First-principles data

According to DFT-PBEsol, ordered Al₀.₇₅In₀.₂₅P₀.₂₅As₀.₅Sb₀.₂₅ (Amm2, #38) has an E_form of -0.13 eV per atom.
According to DFT-PBE, ordered Sb₂Se₀.₅STe₁.₅ (Cm, #8) has an E_form of -0.16 eV per atom.
At the DFT-r2SCAN level, MgCdZn4O6 (P3m1) shows an E_form of -1.77 eV per atom.
According to MACE-MPA-0 (machine-learned potential), YSc₃Si₆N₈O₆ (Cm, #8) has an E_form of -2.08 eV per atom.
According to RPBE, Li2H2SeO5 (P21) (remark: doubtful: it includes the strain energy of another functional's geometry) has an E_form of -1.22 eV per atom. When Li2H2SeO5 (P21) is measured, the formation enthalpy is -1419 kJ/mol (298.15 K, National Bureau of Standards evaluation of thermochemical measurements).
According to SCAN, zinc-blende AlP (F-43m) (remark: doubtful: it includes the strain energy of another functional's geometry) has an E_form of -0.75 eV per atom. Experimentally, it has a formation enthalpy of -164.5 kJ/mol (298 K, relative to white phosphorus).
At the MACE-MPA-0 (machine-learned potential) level, Y₂Lu₂S₅O (C2, #5) shows an E_form of -2.28 eV per atom.
According to DFT-PBEsol, the hafnium cobalt nickel silicide HfCoNiSi₂ (P4/nmm, #129) has an E_form of -0.84 eV per atom.
At the DFT (LDA) level, ordered Ga₀.₅Sc₀.₅N (R3m, #160) (remark: doubtful: it includes the strain energy of another functional's geometry) shows an E_form of -1.47 eV per atom.
According to DFT-PBEsol, the tin hafnium oxide Sn₃HfO₈ (Pmmm, #47) has an E_form of -2.20 eV per atom.
At the rev-vdW-DF2 level, AsN (Cmc2₁, #36) (remark: doubtful) shows an E_form of 0.28 eV per atom.
According to DFT (LDA), a 2D sheet of Hf₃SSe₃Te₂ (Cm, #8) (layer count 1) (remark: doubtful: it includes the strain energy of another functional's geometry) has an E_form of -1.17 eV per atom.
At the DFT (LDA) level, AgAlTe2 (I-42d) shows an E_form of -0.30 eV per atom.
At the r2SCAN+D4 level, ordered Ga₀.₅Al₀.₅As₀.₅P₀.₅ (Cm, #8) shows an E_form of -0.58 eV per atom.
At the PET-OMat-S (machine-learned potential) level, Sn2GeSi (R3m) shows an E_form of 0.10 eV per atom.
According to PET-OMAD-S (machine-learned potential), Ag5Cl3IBr (Imm2) has an E_form of -0.37 eV per atom.
According to DFT-PBEsol, ZnCdAl4Se8 (C2) has an E_form of -0.78 eV per atom.
At the MACE-MPA-0 (machine-learned potential) level, zinc-blende SnC (F-43m, #216) shows an E_form of 0.73 eV per atom.
At the DFT-PBEsol level, the tantalum niobium carbide TaNbC (Cm, #8) shows an E_form of -0.59 eV per atom.
According to DFT-PBE, Ta2NbN3 (P-62m) (remark: doubtful: it includes the strain energy of another functional's geometry) has an E_form of -1.16 eV per atom.
According to DFT (LDA), Ga2Al2N3P (P3m1) (remark: doubtful: it includes the strain energy of another functional's geometry) has an E_form of -0.90 eV per atom.
According to SevenNet-0 (machine-learned potential), a 2D sheet of GeBiSbTe₄ (P2/m, #10) (layer count 1) (remark: doubtful: it includes the strain energy of another functional's geometry) has an E_form of -0.19 eV per atom.
At the PBE+D3(BJ) level, Ga2TeSe (P3m1) shows an E_form of -0.42 eV per atom.
At the DFT-PBE level, TiW intermetallic (Cmmm, #65) (remark: doubtful: it includes the strain energy of another functional's geometry) shows an E_form of 0.01 eV per atom.
According to DFT-PBEsol, the cobalt iridium silicide CoIrSi₂ (Pmn2₁, #31) has an E_form of -0.65 eV per atom.
At the DFT-PBE level, ordered Zr₀.₂₅Ti₀.₇₅Ga₀.₂₅Al₀.₇₅ (Pm, #6) shows an E_form of -0.42 eV per atom.
According to DFT (LDA), ordered In₀.₄Ga₀.₆P (R3m, #160) (remark: doubtful: it includes the strain energy of another functional's geometry) has an E_form of -0.28 eV per atom.
At the PET-OMat-S+D3(BJ) (machine-learned potential) level, Janus SnSSe (P3m1) shows an E_form of -0.45 eV per atom.
According to DFT-PBE, ordered Zn₀.₇₅Cd₀.₂₅S₀.₇₅Se₀.₂₅ (Amm2, #38) has an E_form of -0.72 eV per atom.
According to PBE+D3(BJ), SbI₃Cl₈ (P-1, #2) has an E_form of -0.64 eV per atom.
According to DFT-r2SCAN, Ta₂V₂C₃N (Fmm2, #42) has an E_form of -0.46 eV per atom.
At the DFT-PBEsol level, K4ZnPAs (R3m) shows an E_form of -0.40 eV per atom.